Simulation summary

HfFeP (Pnma)
functional: DFT (PBEsol)
net magnetic moment μ: 0.0 Bohr magnetons per atom

ilmenite-type MgGeO3 (R-3)
functional: r2SCAN meta-GGA
remark: without LO-TO splitting
ω_max(Γ): 714 cm^-1
expt.: highest zone-centre phonon 719 cm⁻¹ (powder, 293 K, Raman spectroscopy)

Cr2B (I4/mcm), (101) surface, no spin
functional: r2SCAN meta-GGA
workfunction: 4.2 eV
expt.: Cr2B (phase not stated): work function 2.46 eV (thermionic emission)

Ca2CuSe3 (P3m1)
functional: r2SCAN meta-GGA
cell volume per atom: 24 Å3/atom

Ag₃RhHfO₅ (Cmcm)
functional: r2SCAN meta-GGA
remark: the magnetic order is undecided
net magnetic moment μ: 0.0 Bohr magnetons per atom

HfTiSbSe₆ (C2/m)
functional: r2SCAN+rVV10
computed minimum direct energy gap: 0.25 eV

NiZrSe₅ (P2₁/m)
functional: r2SCAN+rVV10
density: 5.85 g cm⁻³
decomposition energy (negative if stable): 32 meV atom⁻¹
E_coh per atom: 4.31 eV atom⁻¹
DOS at EF: 0.21 per eV per atom

Rb₃Y₂(AsO₄)₃ (R3̄c)
functional: r2SCAN meta-GGA
K0: 67 GPa